First-principles data

amorphous InGaZnO4 surface with an OH density of 6.9 nm⁻², reaction O-H* + O-ZrCl3* → (O)2ZrCl2* + HCl (later ligand exchange; following O-H* + ZrCl4 → O-ZrCl3* + HCl; the grafted Zr is bonded to one O and one OH of the surface), 1.16 nm² surface cell by r²SCAN+rVV10 (remark: not checked against measurements; one patch of a glass that a learned potential made) -> ΔE to the non-interacting products (reaction energy) 1.53 eV
binding of the C2H3O2⁻ anion to [Ni(H2O)6]²⁺ yielding [Ni(C2H3O2)(H2O)5]⁺ + H2O in water, ligand, in any protonation state: acetate by PBE0-D3(BJ)/SMD//B3LYP-D4 with 12 explicit outer waters (remark: the same calculation in ωB97M-V/SMD missed its lab check; the method's mean absolute error on like measurements is 2.2 log units) -> lg K for complex formation at 25 °C 4.1
gas-phase ligand exchange Cu(Me-amd) + Al(CH3)3 → Cu(CH3) + Al(Me-amd)(CH3)2, Me-amd: N,N'-dimethylacetamidinate by ωB97M-V//ωB97X-D3(BJ) (remark: not checked against measurements) -> reaction enthalpy ΔHr (298 K) -121.9 kJ/mol, Gibbs free energy change for the reaction at 100 °C and 1 bar -113.3 kJ/mol, Gibbs free energy change for the reaction at 200 °C and 1 bar -110.9 kJ/mol, Gibbs free energy change for the reaction at 300 °C and 1 bar -108.6 kJ/mol, Gibbs free energy change for the reaction at 400 °C and 1 bar -106.2 kJ/mol
4H-SiC, H_C defect, 2a site, CN = 4 (Si), d_avg = 1.89 Å by HSE06 hybrid DFT -> zero-phonon energy for hole capture at a centre of charge 0 1.99 eV, relaxation energy for hole capture in charge state 0 0.42 eV, avg. phonon energy (h⁺ capture at q = 0) 80 meV, lower bound on the Huang–Rhys factor S for hole capture in charge state 0 5.3, classical activation barrier to radiationless hole capture at a centre of charge 0 1.47 eV, free-to-bound emission peak (radiative hole capture, initial q = 0) 1.57 eV
monoclinic HfO2(010) between TiN(001) electrodes with 3.7 more O per nm², mean line of the regular O atoms 3 to 5.5 Å from the metal in the monoclinic HfO2(010) in a stack by LAK ΔSCF on r²SCAN geometries (remark: one small model of the interface; the oxide's binding energies are probably too high) -> Fermi-level-referenced O 1s binding energy (calibrated with one measured line) 530.89 eV
Si-terminated bare CoSi2(111) surface (outermost trilayer Si-Co-Si), C atom (in C2H5; bonded to 2 H and C, and to Si of the surface) of reacted ZnEt2 (split into C2H5Zn (on Co and Si) and C2H5 (on Si)), areal coverage of 0.91 per square nanometer by RPBE ΔSCF on r²SCAN+rVV10 geometries (remark: not checked against measurements; other products may be lower) -> core-level C 1s binding-energy shift (relative to C bonded to 2 H, C and Zn in gaseous ZnEt2, after adding the adsorbate-free surface's work function) -1.02 eV
perovskite superlattice with SrTiO3 and BaZrO3 layered parallel to the (110) plane, 1 and 1 cation planes in turn, stress-free, space group Fmm2, pseudocubic axes a ≤ b, single domain at 0 K and fixed strain by r²SCAN+rVV10 with PBEsol's Born charges and ε∞ (remark: this method missed its lab check; the cell is polar, so this may be a frozen ferroelectric's response; omits the quantum motion that keeps real SrTiO3 non-polar) -> average static dielectric constant 49.7, out-of-plane static relative permittivity 59.8, static dielectric constant along a 59.1, zero-frequency dielectric constant for E ∥ b 59.1, zero-frequency relative permittivity for E ∥ c 31.0
otherwise Cl-covered Si(001)-2×1 with rebonded SB steps, reaction H* + H* → H2(g) (recombinative desorption) at two neighbouring rebonded atoms at a step's foot (Ge-H and Ge-H), 4.73 nm² cell by transition-state theory on r²SCAN+rVV10 (remark: this method missed its lab check on barriers; a state with two lone dangling bonds may have a lower, spin-polarized form) -> log10 of the rate constant in s⁻¹ at 400 °C 2.0, log10 of the rate constant in s⁻¹ at 600 °C 4.8, log10 of the rate constant in s⁻¹ at 800 °C 6.6, log10 of the rate constant in s⁻¹ at 1000 °C 7.9
Co(CO)3 + HI → CoHI(CO)3 (gas phase, oxidative addition) by ωB97M-V//ωB97X-D3(BJ) (remark: this method missed its lab check on transition metals' reaction enthalpies; the path may end in a higher isomer of the product) -> reaction enthalpy ΔHr (298 K) -104.6 kJ/mol, Gibbs free energy change for the reaction at 100 °C and 1 bar -53.4 kJ/mol, Gibbs free energy change for the reaction at 200 °C and 1 bar -39.1 kJ/mol, Gibbs free energy change for the reaction at 300 °C and 1 bar -25.0 kJ/mol, Gibbs free energy change for the reaction at 400 °C and 1 bar -10.8 kJ/mol
SiHCl adsorbed on the Si-terminated C54 TiSi2(111) surface by r²SCAN+rVV10//rev-vdW-DF2 (remark: the same calculation in rev-vdW-DF2 missed its lab check; some starts fell apart, so it may be short-lived) -> formation energy relative to SiH4(g), HCl(g) and H2(g) -1.34 eV
fluorite-type Al2Pt (No. 225) by rev-vdW-DF2 -> mean atomic volume 17.4 Å³/atom; vs lab value: volume 17.20 Å³/atom (diffraction)
amorphous Si3N4 with surface densities of 4.3 NH2 and 4.3 NH per nm², reaction [C6H4N3]* + MoCl5 → Cl* + [C6H4N3]MoCl4 at a full inhibitor layer of benzotriazole (bound by benzotriazole + NH2* → C6H4N3* + NH3; 3.4 per nm²), less one molecule per cell,, 1.16 nm² surface unit cell, gas-phase pressure of 10 Pa by transition-state theory on rev-vdW-DF2//r²SCAN+rVV10 (remark: not checked against measurements; its edge-sharing tetrahedra may be unusually reactive; one patch of a glass that a learned potential made; the slab has a lower form; with estimated vibrations) -> common logarithm of the forward reaction rate coefficient (per second, from the adsorbed state) at 400 °C 5.7